Calculated properties

Crystal, Space group, Method, Remark, Result, measured
Fe6InSi, P4/mmm, PET-OMat-S (machine-learned potential), -, average volume per atom 12.3 Å^3/atom, -
InAgSe2, P2/m, PBEsol, -, density of states within about 0.2 eV of the Fermi energy 0.146 states/eV per atom; polycrystalline shear modulus in the Voigt-Reuss-Hill approximation 15.58 GPa; VRH-averaged elastic modulus E 42.57 GPa; Poisson's ratio (Voigt–Reuss–Hill average) 0.366; polycrystalline P-wave velocity 3.359 km s⁻¹; polycrystalline transverse sound velocity 1.544 km s⁻¹, "InAgSe2 (I-42d): transverse speed of sound 1.51 km/s (by ultrasonic resonance interference, on a polycrystal); InAgSe2 (tetragonal chalcopyrite, I-42d): longitudinal speed of sound 3.296 km/s (ceramic, ultrasonic resonance interference)"
Cs3I5Li2, Imm2, AM05, doubtful: it relaxed to a cell whose proportions differ from the given one's by over 8%, me* 0.29 m_e, -
RhV7, Im-3m, PBEsol, without LO-TO splitting, highest-frequency Γ mode without LO–TO splitting 300 1/cm, -
ZrCuSiAs-type LaZnAsO, P4/nmm, PBEsol, -, calculated minimum direct band gap 0.453 eV, "band gap 1.5 eV (tetragonal ZrCuSiAs-type, quoted from earlier work)"
C2InV4Zn, P-6m2, r2SCAN, -, basal-plane ρe-ph at room temperature 35.16 μΩ·cm; c-axis resistivity due to electron-phonon scattering at room temperature 49.88 μΩ·cm; EPC constant λ 0.276; electron mean free path λ (300 K) 5.888 nm, -
3R-Se2Ta, -, TM, -, calculated E_gap 0.00 eV, "band gap 0 eV (a metal, no gap)"
HfZr2Ti3Al6, C2/m, LDA, doubtful: it includes the strain energy of another functional's geometry, enthalpy of mixing ΔH_mix from the P4/mmm end members HfTiAl2 and ZrTiAl2 0.150 meV atom⁻¹, -